Simulation summary

rocksalt silver(I) chloride (Fm-3m, No. 225), under +4.5% shear between [001] and [110]
functional: HSE06@PBE
calculated minimum vertical band gap: 4.446 eV
experimental value: unstrained AgCl (Fm-3m): smallest direct gap = 5.15 eV (single crystal, direct transition at zone centre)

BaCd2Sb2 (P-3m1), on the lattice of BaCd2As2
functional: PBE
C33: 93.55 GPa
C44: 5.27 GPa
ν (Hill average): 0.413

TaNbVN3 (Pm)
functional: MACE-MPA-0 (machine-learned potential)
softest optical mode frequency at q = 0 (negative if unstable): 102.3 cm^-1

1T-tin(IV) selenide, -2.25% [1-100] uniaxial strain
functional: LDA
V/N: 24.3 Å3/atom
experimental value: unstrained SnSe2 (P-3m1): volume = 25.73 Å³/atom (diffraction)